Calculated properties

crystal; symmetry; system; functional; remark; result; experiment
L12 NiAu3; Pm-3m; +3% uniaxial strain along [110]; SCAN; doubtful; "density of electronic states g(E) within roughly 0.2 eV on either side of the Fermi level 0.613 states/eV per atom; mean Fermi speed 5.191 10⁵ m/s"; -
HgZnSe2; P3m1; -2% uniaxial strain along [0001]; Stillinger-Weber (force field); -; minimum optical phonon frequency ω_min at the Γ point (imaginary modes negative) 57.03 cm-1; -
S2 Te2 V1 W1; -; 2D form, +3% biaxial strain in its plane; GGA-PBE; doubtful; work function φ 4.78 eV; -
CoSi; F-43m; -; GGA-PBE; -; average volume per atom 16.6 Å³ per atom; -
Ruddlesden-Popper Ba2SnO4; I4/mmm; +3% biaxial strain in the (110) plane; GGA-PBEsol; -; ε⊥ (normal to the (110) plane) -2.008 %; -
tetragonal C1 N1 Ti2; P4/mmm, tetragonal; -; LAK; -; average volume per atom 10.1 Å³ per atom; -
monoclinic Al1 Ga1 O8 Sc2 Si1; Cm, monoclinic; +2% biaxial strain in the (010) plane; GGA-PBEsol; -; "lattice parameter along the a axis 11.71 Å; lattice parameter b 2.893 Å; lattice constant c 9.857 Å; mass density 4.093 g/cm3; mean NN distance 1.884 Å; shortest center-to-vertex distance in the Sc coordination polyhedron 1.948 Å"; -
monoclinic As2 Ga1 In2 P1; Cm, monoclinic; -1% biaxial strain in the (001) plane; LDA; -; "energy relative to the unstrained structure 1.814 meV/atom; ⟨σ∥⟩ (tension positive) -1.172 GPa"; -
MnCuSSe; -; sheet; HSE; not the ground state; largest atomic spin magnetic moment 4.121 μB; -
hexagonal cadmium telluride; -; +2.25% shear strain between [0001] and [1-100]; PBE0; -; theoretical band gap 1.94 eV; CdTe (P63mc): band gap = 1.47 eV (film, UV-Vis absorption)
RuCo2NiSi8; R3m; +1.5% biaxial strain in the (0001) plane; PET-OMat-S (machine-learned potential); -; average volume per atom 13.7 Å³ per atom; -
rhombohedral Al1 N6 Sc5; R3, rhombohedral; -; GGA-PBE; -; formation energy from the elements -1.69 eV/atom; -
tetragonal Nb2 Ta1 W2; I4/mmm, tetragonal; -; GGA-PBE; -; density of electronic states g(E) within roughly 0.2 eV on either side of the Fermi level 0.853 states/eV per atom; -
ZrGeSi4N8; I-4; -; GGA-PBE; -; me* 0.46 m0; -
Cd5HgS6; Cm; -; PET-OMat-S+D3(BJ) (machine-learned potential); -; average volume per atom 25.3 Å³ per atom; -
tetragonal O6 Pb1 Sr1 Ti2; P4mm, tetragonal; -; LDA; -; theoretical band gap 1.86 eV; Pb0.5Sr0.5TiO3 (alloy): optical gap = 3.55 eV (film)
Cd6S5Se; P3m1; -; GGA-PBE; -; me* 0.11 m0; -
rhombohedral In2 Mg1 O6 Zn2; R3m, rhombohedral; +1.6% biaxial strain in the (0001) plane; TPSS; doubtful; harmonic average of the effective mass of holes over crystal directions 1.601 m0; -
hexagonal Al2 Ni7 Sn2; P-6m2, hexagonal; -; MACE-MPA-0 (machine-learned potential); -; average volume per atom 13.6 Å³ per atom; -
Ca3SSe2; P3m1; -; PET-MAD-S 1.6+D3(BJ) (machine-learned potential); -; average volume per atom 24.9 Å³ per atom; -
monoclinic Al1 Ga2 N3; Cm, monoclinic; +1.5% uniaxial strain along [100]; GGA-PBEsol; -; "harmonic average of the effective mass of holes over crystal directions 0.543 m0; energy relative to the unstrained structure 2.133 meV/atom; uniaxial normal stress (compression negative) 4.220 GPa"; -
orthorhombic Hf1 Si4 Ta5 Zr2; Cmm2, orthorhombic; -; GGA-PBEsol; -; average volume per atom 16.7 Å³ per atom; -
trigonal Ga4 S3 Se1; P3m1, trigonal; -2.4% biaxial strain in the (0001) plane, other dimensions held; PBE0@PBE; -; theoretical minimum vertical band gap 3.523 eV; -
trigonal Ca3 Se1 Si1; P3m1, trigonal; -; vdW-DF-cx; -; formation energy from the elements -0.93 eV/atom; -